1. V2AlO4 in I41/amd, (001)-plane biaxial strain: -1.5%: PBEsol highest spin moment of any atom 1.909 μB
2. monoclinic NiWO4, uniaxial strain ∥ [100]: +3%, transverse dimensions constant: BLYP (remark: not the ground state) highest spin moment of any atom 1.572 μB [experimental value: NiWO4 (P2/c): ordered moment 2.25 μB (for Ni, by neutron diffraction, on a single crystal)]
3. Ca2LuCoO5 in Ima2: r2SCAN highest spin moment of any atom 2.810 μB
4. V2AsPO8 in I-4, in the Al2AsPO8 lattice: PBEsol highest spin moment of any atom 1.729 μB
5. LaTiO3 in P3m1, on the lattice of LaLuO3: PBE (remark: doubtful) highest spin moment of any atom 0.868 μB [experimental value: unstrained LaTiO3 (orthorhombic, Pnma): ordered moment 0.46 μB (for Ti)]
6. CrPS4 in C2/m: RPBE highest spin moment of any atom 2.659 μB [experimental value: ordered moment 2.8 μB (for Cr, give or take 0.1, at 3 K, by neutron diffraction, on a powder)]
7. Sr2SnRuO6 in P4/mmm: HSE06 highest spin moment of any atom 1.494 μB
8. Mn2Zn2Ta2O9 in P-3c1: PBE+U highest spin moment of any atom 4.600 μB
9. LiGdSe2 in R-3m: PBEsol highest spin moment of any atom 6.901 μB
10. AgMnAsO4 in P-1: r2SCAN highest spin moment of any atom 4.550 μB
11. MnBi2S4 in R-3m: LAK highest spin moment of any atom 4.447 μB
12. Mn2CuAs2O8 in P21/c: r2SCAN highest spin moment of any atom 4.510 μB
13. LuV4Co3O12 in C2/m: r2SCAN highest spin moment of any atom 2.590 μB
14. WCrO4 in Immm: PBE highest spin moment of any atom 2.668 μB
15. CoCO3 in R-3c, on the lattice of MnCO3: r2SCAN highest spin moment of any atom 2.635 μB
16. CaFeGa4 in Pmma: PBE highest spin moment of any atom 0.790 μB
17. CuInF4 in R-3m: r²SCAN+rVV10 highest spin moment of any atom 0.120 μB
18. Li4RuCoO6 in C2: PBE+U highest spin moment of any atom 1.900 μB
19. NaCoZr2Cl11 in C2/m: PBE+U highest spin moment of any atom 2.616 μB
20. GdPd6As4 in P-6m2: PBE+U highest spin moment of any atom 6.910 μB
21. MnB2SnO6 in R-3: r2SCAN highest spin moment of any atom 4.600 μB
22. MnHfO3 in R3c, +1.5% biaxial strain in the (0001) plane: PBEsol+U highest spin moment of any atom 4.594 μB
23. V3GeSe8, two-dimensional crystal: revPBE highest spin moment of any atom 0.892 μB
24. CuCl2, two-dimensional crystal, uniaxial strain ε_yy = +3%, y in-plane and ⊥ shortest lattice vector: PBE highest spin moment of any atom 0.057 μB, energy relative to the unstrained structure -0.463 meV per atom, σ_2D (uniaxial, tensile positive) 0.082 N/m